Calculations on LaHfNbO6 (space group P-31c) (+1% biaxial strain in the (0001) plane) with HSE06 hybrid DFT yield a computed band gap of 5.33 eV.
Calculations on Ga2NP (space group R3m) (-1.5% equibiaxial strain in (0001)) with r2SCAN meta-GGA yield a volume of 15.2 Å³ per atom.
Calculations on AuGeAs (space group R3m) with PET-MAD-S 1.6+D3(BJ) (machine-learned potential) yield a formation energy of 0.00 eV per atom.
Calculations on Be3MgSeTe3 (space group R3m) with TM yield a volume of 23.1 Å³ per atom.
With DFT (PBEsol), we obtain for BaIrAsO6 (space group P312) a lowest optical phonon at the zone centre (negative if imaginary) of 86.71 cm⁻¹.
Calculations on Pb2Fe2OS2F2 (space group I4/mmm) with DFT-LDA yield a density of states within about 0.2 eV of the Fermi level of 0.382 states/eV per atom, a spin polarisation near the Fermi level of -78.14 % and a largest spin moment on one atom of 3.487 μB.
Experiment gives unstrained BaSnO3 (perovskite, Pm-3m) a band gap of 3.1 eV. With DFT-LDA, we obtain for BaSnO3 (space group R-3c) (in the PbSnO3 lattice) a computed band gap of 1.42 eV.
Calculations on LaRuP (space group P6_3/mmc) with HSE06 hybrid DFT (remark: doubtful: it includes the strain energy of another functional's geometry) yield a formation energy of -1.06 eV per atom.
Calculations on HfRh2Cu (space group P4/mmm) with DFT (PBEsol) yield a density of states within about 0.2 eV of the Fermi level of 0.881 states/eV per atom, a mean Fermi velocity of 2.853 10⁵ m/s, a shear modulus (Hill average) of 93.88 GPa, a Young's modulus (Hill average) of 245.8 GPa, an elastic constant C11 of 306.0 GPa and an elastic constant C12 of 146.7 GPa.
With DFT (PBEsol), we obtain for Na2In3BrCl4 (space group C2/m) a longitudinal speed of sound in a polycrystal of 2.680 km/s, a transverse speed of sound in a polycrystal of 1.283 km/s and an elastic Debye temperature of 142.2 K.
Measurements on PtSi (Pnma) find a volume of 14.79 Å³/atom (diffraction). Calculations on orthorhombic PtSi with OFR2 yield a volume of 15.0 Å³ per atom.
Calculations on LiIrBi2O6 (space group R3) with mBEEF yield a density of states within about 0.2 eV of the Fermi level of 0.403 states/eV per atom.